| compound | space group | system | functional | remark | calculated smallest direct gap [eV] | lab value |
|---|---|---|---|---|---|---|
| ordered MoSe0.5S1.5 | Pm, No. 6 | 2D form, 1 ML | GW (G₀W₀@PBEsol) | - | 2.559 | - |
| ordered Cd0.2Zn0.8Se0.2Te0.8 | Imm2, No. 44 | - | HSEsol | - | 1.806 | - |
| K2MoO2S2 | C2/c, No. 15 | (001) surface plane, 4.1 Å thick film | r2SCAN | - | 2.903 | - |
| ScTaO4 | Pmn21, No. 31 | (100) surface plane, 3.9 Å thick film | HSE06 | - | 6.361 | - |
| LiSrBi | Pnma, No. 62 | (100) surface plane, 12.1 Å thick film | MVS | doubtful: the cells may differ in a second way, such as a distortion that only some of them made, so their differences needn't come from the stated change | 1.381 | - |
| ordered Rb0.4Na0.6Br | C2/m, No. 12 | (010) surface plane, 6.7 Å thick film | HSE12s | - | 4.424 | - |
| Cu2InAlTe4 | I-4 | - | HSE06 | - | 1.560 | - |
| TiFeCoGa | F-43m, No. 216 | - | r2SCAN | doubtful: the gap is so narrow that the bands may be crossed or inverted | 0.089 | - |
| SrMgBiI | R-3m, No. 166 | 2D form, 1 ML | HISS | - | 2.289 | - |
| LiNbWO6 | P-421m | (100) surface, 9.4 Å film | HSE06 | - | 4.434 | - |
| BiSbSeTe2 | R-3m, No. 166 | - | HISS+SOC | doubtful: the gap is so narrow that the bands may be crossed or inverted | 0.100 | - |
| HgGeS | - | (11-20) slab, t ≈ 9 Å, outermost Ge atoms replaced with Sn | LDA | - | 0.893 | - |
| YBiO4 | P2/c, No. 13 | - | HSE06 | doubtful: this method may have relaxed the cell to another structure than the given one | 2.561 | - |
| ordered Sc0.5Ga0.5N | R-3m, No. 166 | (10-10) surface plane, 3.6 Å thick film | HSE06 | - | 2.265 | - |
| BaBi2O6 | P-31m, No. 162 | (11-20) surface plane, 5.6 Å thick film | r2SCAN+D4 | - | 1.636 | bulk BaBi2O6 (PbSb2O6 type, P-31m): band gap = 1.93 eV |
| Ag2SO3 | P21/c, No. 14 | (001) surface plane, 4.7 Å thick film | HSE06 | - | 4.256 | bulk Ag2SO3 (P21/c): optical gap = 3.31 eV (powder, UV-vis diffuse reflectance) |
| InAl2As3 | Cc | - | SOGGA | - | 1.083 | - |
| SrAgBi | P63mc | (11-20) surface, 9.8 Å film | HISS | - | 0.546 | - |
| ordered Cd0.4Zn0.6S0.2Te0.8 | R3m, No. 160 | (11-20) surface plane, 8.6 Å thick film | HSE06 | - | 2.431 | - |
| ordered Cd0.6Hg0.4Se0.4Te0.6 | Cm, No. 8 | (010) surface plane, 4.5 Å thick film | HSEsol | - | 2.319 | - |
| Ag2GeS3 | Imm2, No. 44 | (100) surface plane, 5.7 Å thick film | WC | - | 1.183 | bulk Ag2GeS3 (Cmc21): smallest direct gap = 2.13 eV (powder, UV-vis diffuse reflectance) |
| Ga2Al3P3Sb2 | Imm2 | (010) surface, 10.1 Å film | HSEsol | - | 1.369 | - |
| CaZrV2O8 | I-4m2, No. 119 | - | HISS+SOC | - | 4.789 | - |
| ordered PbSe0.4Te0.6 | R-3m, No. 166 | (11-20) surface plane, 4.5 Å thick film | HSE06 | - | 1.823 | - |
| GeAsSe | C2/m, No. 12 | - | r2SCAN+D3(BJ)-ATM | - | 0.776 | - |
| Ag2TlAsS4 | I222, No. 23 | (100) surface plane, 10.0 Å thick film | HISS | doubtful: the cells may differ in a second way, such as a distortion that only some of them made, so their differences needn't come from the stated change | 2.626 | - |
| Al2SbBi | I-42d, No. 122 | (110) surface plane, 4.4 Å thick film | HSE06 | - | 2.024 | - |
| InGaNAs | R3m, No. 160 | (11-20) surface plane, 9.3 Å thick film | r2SCAN | - | 0.261 | - |
| LiAlSe2 | Pna21, No. 33 | (010) surface plane, 16.5 Å thick film | optB88-vdW | - | 3.168 | bulk LiAlSe2 (Pna21): band gap = 3.6 eV (powder, optical band gap) |
| PbSbO2I | Cmcm | (100) surface, 11.5 Å film | HSE06 | - | 2.395 | bulk PbSbO2I (alloy, I4/mmm): band gap = 2.48 eV (UV/Vis diffuse reflectance) |
| BeZn3Te4 | I-42m | (100) surface, 8.9 Å film | HISS | - | 1.942 | - |
| AgGa2AsSe2 | I-4m2, No. 119 | - | HSE06 | - | 0.904 | - |